{"compound": "3R-moly disulfide", "space_group": "R3m, rhombohedral", "system": "nanosheet, 2 layers", "method": "r2SCAN+rVV10", "calculated Eg [eV]": 1.25}
{"compound": "ordered Si0.875Ge0.125", "space_group": "P-43m, cubic", "method": "PBEsol", "calculated largest spacing between adjacent energy levels near the Fermi level [eV]": 0.266, "calculated energy gap between occupied and unoccupied states [eV]": 0.266}
{"compound": "(001) MnFe2Ni3 surface", "space_group": "P2/m, monoclinic", "system": "18.2 Å film", "method": "LDA", "remark": "doubtful: it includes the strain energy of another functional's geometry", "E_surf [J/m^2]": 3.17}
{"compound": "rock-salt NaCl", "space_group": "Fm-3m", "system": "(110) surface, 15.8 Å film", "method": "PBE", "E_vac − E_CBM [eV]": 1.84, "experiment": "NaCl (Fm-3m): electron affinity 0.8 eV (published photoelectric threshold minus luminescence-excitation gap)"}
{"compound": "(111) bcc indium metal surface", "system": "6.4 Å film", "method": "PBEsol", "DOS near EF (about ±0.2 eV) [states/eV per atom]": 0.508}
{"compound": "thallium arsenic selenide", "space_group": "R3m, rhombohedral", "system": "V_Se×, 28-atom cell, from the pure elements", "method": "PBE", "energy of formation [eV]": 1.35}
{"compound": "(001) ordered Ge0.5Si0.5O2 surface", "space_group": "P21, monoclinic", "system": "14.3 Å film", "method": "optB88-vdW", "calculated Eg [eV]": 2.59}
{"compound": "ordered Hf0.75Zr0.25Se2", "space_group": "P-3m1, trigonal", "method": "PET-OMat-S+D3(BJ) (machine-learned potential)", "heat of formation [eV atom⁻¹]": -1.34}
{"compound": "Ta2VC3", "space_group": "Immm, orthorhombic", "method": "PBE", "atomic volume [A^3/atom]": 10.6}
{"compound": "(100) TiMoN surface", "space_group": "I-4m2, tetragonal", "system": "8.5 Å film", "method": "PBE", "E_surf [J/m^2]": 1.78}
{"compound": "Ga3Al2P4As", "space_group": "Imm2", "method": "SevenNet-l3i5 (machine-learned potential)", "atomic volume [A^3/atom]": 21.3}
{"compound": "alpha-MoB2", "space_group": "P6/mmm", "system": "(10-11) surface, 4.1 Å film", "method": "PBEsol", "DOS near EF (about ±0.2 eV) [states/eV per atom]": 0.614}
{"compound": "TiSn2S6", "space_group": "C2/m", "system": "sheet, 1 layer", "method": "r2SCAN+D3(BJ)", "average electron effective mass [m_e]": 0.87}
{"compound": "Ca3BN3", "space_group": "P4/mmm", "method": "SevenNet-0+D3(BJ) (machine-learned potential)", "atomic volume [A^3/atom]": 14.3, "experiment": "volume 14.78 Å³/atom (diffraction)"}
{"compound": "PbSi9", "space_group": "R3m", "system": "(11-20) surface, 4.0 Å film", "method": "PBE", "E_surf [J/m^2]": 0.84}
{"compound": "manganese monophosphide", "system": "(001) surface slab, about 9 Å thick, with Te for the outermost P", "method": "PBE", "average distance from each atom to its closest neighbor [Å]": 2.340, "distance between the outermost atomic planes [Å]": 9.159, "shortest interatomic distance between a substituted site and the remainder of the film [Å]": 2.695}